First-principles data

| Formula | Space group | Case | Theory | Remark | Result | observed |
|---|---|---|---|---|---|---|
| K2CuIn3Se6 | C2/c | on the r2SCAN+rVV10 structure | r²SCANh | - | calculated E_gap 1.78 eV | - |
| Cu3Mg(OH)6Cl2 | P-3m1 | - | optB86b-vdW | - | spin moment per Cu atom 0.63 μB | - |
| NaCl-type BaSe | - | - | SCAN | - | volume per atom 36.5 Å³/atom | volume = 35.94 Å³/atom (diffraction) |
| FeGe(OH)6 | P1 | - | PBE0 | - | shear modulus (isotropic average) 51.0 GPa; isotropic modulus of elasticity E 126 GPa; polycrystalline Poisson's ratio ν 0.236 | - |
| tetragonal Cu3Ba2O4Cl2 | #139 | - | r²SCAN0 | - | calculated smallest direct band-gap energy Eg,dir 4.80 eV | - |
| antifluorite Be2B | - | - | LAK | - | cell parameter a 4.571 Å | a = 4.663 Å (anti-fluorite, 298 K) |
| orthorhombic FeOCl | #59 | - | PBE0 | - | calculated E_gap 4.04 eV | band gap = 1.9 eV |
| o-LiBH4 | - | - | r2SCAN | - | cohesive energy (Ec) 3.23 eV per atom | - |
| rhombohedral MnBi2Te4 | #166 | - | r²SCAN+rVV10 | without LO-TO splitting | highest Γ-point phonon frequency 157 1/cm | - |
| rhombohedral K3B6O10Br | #160 | - | LDA | - | volume per atom 12.5 Å³/atom | volume = 13.08 Å³/atom (293 K, diffraction) |
| jacobsite (Fe2MnO4) | - | r2SCAN+U relaxed structure | G0W0 from HSE06 with spin-orbit coupling | - | calculated E_gap 2.37 eV | Fe2MnO4 (Fd-3m): band gap = 1.5 eV (nanostructure, 6 nm, diffuse reflectance) |
| tetragonal IrNb | #123 | - | AM05 | - | elastic tensor component C33 477 GPa; elastic tensor component C44 150 GPa; elastic tensor component C66 52.6 GPa | - |
| L12 YPd3 | Pm-3m | - | HSEsol | - | volume per atom 16.6 Å³/atom | volume = 16.89 Å³/atom (diffraction) |
| mixed-valence perovskite AuCsI3 | - | structure relaxed with r2SCAN+rVV10 | LC-ωPBE | - | calculated E_gap 4.25 eV | band gap = 1.31 eV (mixed-valence double perovskite, direct) |
| Heusler Mn2VAl | Fm-3m | - | MS2 | - | volume per atom 12.1 Å³/atom | - |
| monoclinic In2Li2SiS6 | #9 | single point on the r2SCAN geometry | DD-r²SCANH with spin-orbit coupling | - | calculated smallest direct band-gap energy Eg,dir 3.99 eV | band gap = 3.61 eV (powder) |
| orthorhombic Mo2C | #60 | - | vdW-DF2 | - | cell parameter a 4.833 Å; lattice parameter b 6.192 Å; cell length c 5.328 Å | a = 4.737, b = 6.032, c = 5.202 Å (powder XRD, on the paper's own axes) |
| wulfenite (MoPbO4) | #88 | - | r²SCAN0 | without LO-TO splitting | highest Γ-point phonon frequency 937 1/cm | highest zone-centre phonon = 876 cm⁻¹ (tetragonal wulfenite, powder, Raman spectroscopy) |
| rutile SnO2 | P42/mnm | - | rVV10 | - | P-wave velocity 6.52 km/s; transverse sound velocity 3.50 km/s; Debye temperature 485 K | longitudinal speed of sound = 7.02 km/s (rutile), transverse speed of sound = 3.4 km/s (cassiterite, mean value for mineral), Debye temperature = 563 K (rutile) |
| grossular (Al2Ca3Si3O12) | - | - | BLYP | - | volume per atom 10.9 Å³/atom | volume = 10.38 Å³/atom (diffraction) |
| Li4GeS4 | Pnma | on the r2SCAN structure | evGW0 | - | calculated smallest direct band-gap energy Eg,dir 4.87 eV | band gap = 4.13 eV (orthorhombic) |
| rhombohedral AlPrO3 | #167 | - | BEEF-vdW | - | elastic tensor component C33 388 GPa; elastic tensor component C44 114 GPa; elastic tensor component C66 116 GPa | - |
| LiNb3O8 | P21/c | - | revPBE | - | cell parameter a 7.666 Å; lattice parameter b 5.098 Å; cell length c 15.660 Å; ∠(a, c) 106.64 degrees | a = 7.459, b = 5.034, c = 15.27 Å (crystal structure determination, on the paper's own axes) |
| BaV2O6·H2O | P212121 | - | SCAN | - | bulk elastic modulus 35 GPa | - |